Simulation summary

Nb2Ba2O7 (space group Cmc21); a learned potential, on a structure that the potential relaxed and DFT didn't; volume after relaxation with a machine-learning interatomic potential instead of DFT 14.45 Å3/atom; energy of formation ΔEf from a machine-learned interatomic potential at the geometry optimized with that potential rather than DFT -3.202 eV atom⁻¹; ΔE_MLIP vs. competing phases (MLIP-relaxed, not DFT-relaxed) 14 meV atom⁻¹
niobium(V) oxide (space group Pbam); a learned potential, on a structure that the potential relaxed and DFT didn't; volume after relaxation with a machine-learning interatomic potential instead of DFT 12.15 Å3/atom; energy of formation ΔEf from a machine-learned interatomic potential at the geometry optimized with that potential rather than DFT -2.802 eV atom⁻¹; ΔE_MLIP vs. competing phases (MLIP-relaxed, not DFT-relaxed) 54 meV atom⁻¹; vs observed: Nb2O5 (C2/c): volume 11.91 Å³/atom (diffraction); Nb2O5 (phase not stated): formation enthalpy -1900 kJ/mol (298 K)
Sc2B2S (space group P-6m2); a learned potential, on a structure that the potential relaxed and DFT didn't; volume after relaxation with a machine-learning interatomic potential instead of DFT 12.70 Å3/atom; energy of formation ΔEf from a machine-learned interatomic potential at the geometry optimized with that potential rather than DFT -1.303 eV atom⁻¹; ΔE_MLIP vs. competing phases (MLIP-relaxed, not DFT-relaxed) 67 meV atom⁻¹
Be4Li7Si3B (space group P-43m); a learned potential, on a structure that the potential relaxed and DFT didn't; volume after relaxation with a machine-learning interatomic potential instead of DFT 11.34 Å3/atom; energy of formation ΔEf from a machine-learned interatomic potential at the geometry optimized with that potential rather than DFT 0.007 eV atom⁻¹; ΔE_MLIP vs. competing phases (MLIP-relaxed, not DFT-relaxed) 214 meV atom⁻¹
Nb4ZrHf (space group P-3m1); a learned potential, on a structure that the potential relaxed and DFT didn't; volume after relaxation with a machine-learning interatomic potential instead of DFT 19.25 Å3/atom; energy of formation ΔEf from a machine-learned interatomic potential at the geometry optimized with that potential rather than DFT 0.067 eV atom⁻¹; ΔE_MLIP vs. competing phases (MLIP-relaxed, not DFT-relaxed) 74 meV atom⁻¹
YB2C (space group I41/amd); a learned potential, on a structure that the potential relaxed and DFT didn't; volume after relaxation with a machine-learning interatomic potential instead of DFT 11.15 Å3/atom; energy of formation ΔEf from a machine-learned interatomic potential at the geometry optimized with that potential rather than DFT -0.495 eV atom⁻¹; ΔE_MLIP vs. competing phases (MLIP-relaxed, not DFT-relaxed) 137 meV atom⁻¹
RbKSe (space group P-62m); a learned potential, on a structure that the potential relaxed and DFT didn't; volume after relaxation with a machine-learning interatomic potential instead of DFT 35.43 Å3/atom; energy of formation ΔEf from a machine-learned interatomic potential at the geometry optimized with that potential rather than DFT -1.203 eV atom⁻¹; ΔE_MLIP vs. competing phases (MLIP-relaxed, not DFT-relaxed) 68 meV atom⁻¹
CdNiSrSi (space group Cmcm); a learned potential, on a structure that the potential relaxed and DFT didn't; volume after relaxation with a machine-learning interatomic potential instead of DFT 21.02 Å3/atom; energy of formation ΔEf from a machine-learned interatomic potential at the geometry optimized with that potential rather than DFT -0.402 eV atom⁻¹; ΔE_MLIP vs. competing phases (MLIP-relaxed, not DFT-relaxed) 68 meV atom⁻¹
K2Pt3Pb (space group R-3m); a learned potential, on a structure that the potential relaxed and DFT didn't; volume after relaxation with a machine-learning interatomic potential instead of DFT 26.46 Å3/atom; energy of formation ΔEf from a machine-learned interatomic potential at the geometry optimized with that potential rather than DFT 0.056 eV atom⁻¹; ΔE_MLIP vs. competing phases (MLIP-relaxed, not DFT-relaxed) 227 meV atom⁻¹
TaMgN2 (space group P63/mmc); a learned potential, on a structure that the potential relaxed and DFT didn't; volume after relaxation with a machine-learning interatomic potential instead of DFT 10.26 Å3/atom; energy of formation ΔEf from a machine-learned interatomic potential at the geometry optimized with that potential rather than DFT -1.219 eV atom⁻¹; ΔE_MLIP vs. competing phases (MLIP-relaxed, not DFT-relaxed) 65 meV atom⁻¹
ZnNi (space group Cmmm); a learned potential, on a structure that the potential relaxed and DFT didn't; volume after relaxation with a machine-learning interatomic potential instead of DFT 11.82 Å3/atom; energy of formation ΔEf from a machine-learned interatomic potential at the geometry optimized with that potential rather than DFT -0.254 eV atom⁻¹; ΔE_MLIP vs. competing phases (MLIP-relaxed, not DFT-relaxed) 36 meV atom⁻¹; vs observed: ZnNi (Pm-3m): volume 12.30 Å³/atom (diffraction)
Zn2NiLi6Si3 (space group P3m1); a learned potential, on a structure that the potential relaxed and DFT didn't; volume after relaxation with a machine-learning interatomic potential instead of DFT 12.80 Å3/atom; energy of formation ΔEf from a machine-learned interatomic potential at the geometry optimized with that potential rather than DFT -0.292 eV atom⁻¹; ΔE_MLIP vs. competing phases (MLIP-relaxed, not DFT-relaxed) 26 meV atom⁻¹
WHfC2 (space group R-3m); a learned potential, on a structure that the potential relaxed and DFT didn't; volume after relaxation with a machine-learning interatomic potential instead of DFT 11.19 Å3/atom; energy of formation ΔEf from a machine-learned interatomic potential at the geometry optimized with that potential rather than DFT -0.534 eV atom⁻¹; ΔE_MLIP vs. competing phases (MLIP-relaxed, not DFT-relaxed) 116 meV atom⁻¹
NbP5O15 (space group C2); a learned potential, on a structure that the potential relaxed and DFT didn't; volume after relaxation with a machine-learning interatomic potential instead of DFT 13.72 Å3/atom; energy of formation ΔEf from a machine-learned interatomic potential at the geometry optimized with that potential rather than DFT -2.369 eV atom⁻¹; ΔE_MLIP vs. competing phases (MLIP-relaxed, not DFT-relaxed) 49 meV atom⁻¹
Pb3CO5 (space group P-4n2); a learned potential, on a structure that the potential relaxed and DFT didn't; volume after relaxation with a machine-learning interatomic potential instead of DFT 20.34 Å3/atom; energy of formation ΔEf from a machine-learned interatomic potential at the geometry optimized with that potential rather than DFT -1.232 eV atom⁻¹; ΔE_MLIP vs. competing phases (MLIP-relaxed, not DFT-relaxed) 105 meV atom⁻¹; vs observed: Pb3CO5 (Pnma): volume 16.12 Å³/atom (diffraction); Pb3CO5 (Pnma): formation enthalpy -273 kcal/mol (298 K)
In8Sr (space group I4/mmm); a learned potential, on a structure that the potential relaxed and DFT didn't; volume after relaxation with a machine-learning interatomic potential instead of DFT 27.24 Å3/atom; energy of formation ΔEf from a machine-learned interatomic potential at the geometry optimized with that potential rather than DFT -0.136 eV atom⁻¹; ΔE_MLIP vs. competing phases (MLIP-relaxed, not DFT-relaxed) 54 meV atom⁻¹